DFT results

α-cristobalite SiO2 [P41212]; Tersoff (force field); V/N 15.3 A^3/atom [experimental value: volume = 14.27 Å³/atom (296 K, diffraction)]
Li3Ag2HgAt6 [P31m]; DFT-PBEsol; V/N 37.5 A^3/atom
AlGa2HgBa [I-4m2]; DFT-PBEsol; C33 98.44 GPa; C44 44.07 GPa; VRH Poisson's ratio 0.235; longitudinal wave speed cL in a polycrystal 3.751 km s⁻¹; isotropic aggregate VS 2.207 km s⁻¹; elastic Debye temperature θD 256.6 K
TiZrHfBa3O9 [P3m1]; vdW-DF2; V/N 14.9 A^3/atom
In6Al2P5As3 [Cm]; DFT-PBEsol; me* 0.06 m_e
PdFe [I4_1/amd], +0.5% isotropic strain within the (001) plane; DFT-PBEsol; V/N 13.3 A^3/atom
Ag2ZnSiS2Se2 [C2]; DFT-PBEsol (remark: doubtful); mean electronic dielectric constant ε∞ 7.869; polarization-averaged long-wavelength refractive index 2.805
GaTlNa2Se6 [Cm]; DFT (LDA); V/N 24.1 A^3/atom
Pt2Cu [C2/c]; DFT-PBEsol; electron-phonon interaction constant lambda 0.398; electron mean free path (EMFP) at 300 K 5.110 nm
CsRbSbF5 [Amm2], +1.6% biaxial strain in the (100) plane, other dimensions held; DFT-HSE06; theoretical lowest direct bandgap 6.141 eV
Ta2ZnN4 [Fd-3m]; rev-vdW-DF2+U; V/N 11.9 A^3/atom
TaLaSr2O6 [R-3]; SevenNet-0 (machine-learned potential); V/N 15.6 A^3/atom
InAlSi2S6 [Cm], uniaxial [100] strain of +2.4%; HISS; theoretical lowest direct bandgap 2.873 eV
Zr2CuZn [P4/mmm], on the lattice of Zr2AuZn; DFT-HSE06; lowest zone-centre optic mode frequency (negative when imaginary) 93.03 1/cm
Sn7Ge6Pb3 [Pm]; DFT-r2SCAN; average bond length from Pb to its 4 closest atoms 2.805 Å
CaSr2BaSe2S2 [P2/m]; r2SCAN+D3(BJ)-ATM; heat of formation -2.40 eV/atom
Zn2OS [I-42d], -1.2% isotropic strain within the (100) plane; MACE-MPA-0 (machine-learned potential); V/N 15.6 A^3/atom
Pb2CdI6 [P-31m], -0.75% biaxial strain in the (0001) plane; PET-OMAD-S+D3(BJ) (machine-learned potential); V/N 36.0 A^3/atom
TiTaMoRu3 [P3m1]; DFT-r2SCAN; density of states within about 0.2 eV of the Fermi energy 1.178 states/eV per atom; free-carrier plasma energy averaged over all directions 3.752 eV; Drude plasma frequency for light polarized in the basal plane 3.590 eV; ħω_p,c 4.056 eV; directionally averaged resistivity–mean free path product 9.792 10⁻¹⁶ Ω m²; in-plane ρλ product 10.39 10⁻¹⁶ Ω m²
WTa2HfO10 [P4mm], under +1.8% shear between [110] and [001]; CHGNet 0.3.0 (machine-learned potential) (remark: without LO-TO splitting); highest optical phonon frequency at Γ 953 1/cm
In6TiHfSc4 [I4/mmm], +2.25% biaxial (001) strain at constant perpendicular cell length; DFT-PBEsol; lowest zone-centre optic mode frequency (negative when imaginary) 63.83 1/cm
orthorhombic SnSe [Pnma]; r2SCAN+rVV10; distance from selenium to the furthest atom in its first coordination sphere 2.771 Å
W2Pt [I4/mcm]; DFT-HSE06; theoretical band gap Eg 0.00 eV
SiGe3S8 [I-42m]; r2SCAN+D3(BJ); calculated density 3.183 g cm⁻³; mean nearest-neighbor separation 2.196 Å; lattice constant a 4.870 Å; unit-cell parameter c 22.10 Å; average bond length from Ge to its 4 closest atoms 2.234 Å; average bond length from Si to its 4 closest atoms 2.147 Å
Pt2MoTa [Pmmm]; DFT-HSE06; theoretical band gap Eg 0.00 eV
ZnGaAlS2O2 [C2], -1% biaxial strain in the (001) plane; DFT-HSE06 (remark: without LO-TO splitting); highest optical phonon frequency at Γ 719 1/cm
AgNaF2 [P6_3/mmc]; GW (G0W0 from HSE06); theoretical band gap Eg 5.10 eV
GaInNa2Te4 [I-4], at a pressure of 8 GPa; DFT-r2SCAN; theoretical band gap Eg 0.79 eV
AuAgInSn3 [Pmm2]; DFT-r2SCAN; V/N 24.9 A^3/atom
Al2In3As4Sb [R3m]; DFT-r2SCAN; lowest zone-centre optic mode frequency (negative when imaginary) 29.43 1/cm
SnRhMnTi [F-43m], keeping the TiMnCoSn lattice; r2SCAN+rVV10; maximum local spin moment 0.000 μB
InAsS [P2_1/m], uniaxial [100] strain of +1.6%; r2SCAN+SOC; theoretical band gap Eg 0.00 eV